With r²SCAN, we obtain for B6 Ta1 Ti2 (P6/mmm) a volume of 9 Å³ per atom.
Calculations on Al2 Mn1 Sn1 (Cmcm) with r²SCAN yield a D_calc of 5.26 g/cc, a signed distance to the hull of all other phases (positive above) of 137 meV per atom, an E_coh of 3.48 eV per atom and a DOS at the Fermi level of 0.39 per eV per atom.
Calculations on Nb2 Ni3 P4 (P-3m1) with r²SCAN yield a magnetic moment of 0.0 μ_B/atom.
Calculations on BaCrHfO6 (P-421m) with r²SCAN yield a D_calc of 5.56 g/cc, a signed distance to the hull of all other phases (positive above) of 183 meV per atom and an E_coh of 6.02 eV per atom.
With r2SCAN+rVV10, we obtain for F5 La1 Sn1 (P21/m) (no spin) a theoretical direct band gap of 4.48 eV.
Calculations on Fe3 Mn1 O12 Y4 (P21/c) with r²SCAN yield a B0 of 189 GPa.
With r2SCAN+U, we obtain for rutile magnesium difluoride a theoretical direct band gap of 8.07 eV. In experiments on it, the band gap is 12.4 eV (reflectance).
With GGA-PBEsol, we obtain for rock-salt hafnium(IV) carbide (Fm-3m) (compare: elements) a V_PBEsol of 12.22 Å³ per atom and a formation energy calculated with the PBEsol functional of -0.995 eV per atom. When it is measured, the formation enthalpy is -230.3 kJ/mol, or -1.193 eV/atom (B1, 298 K).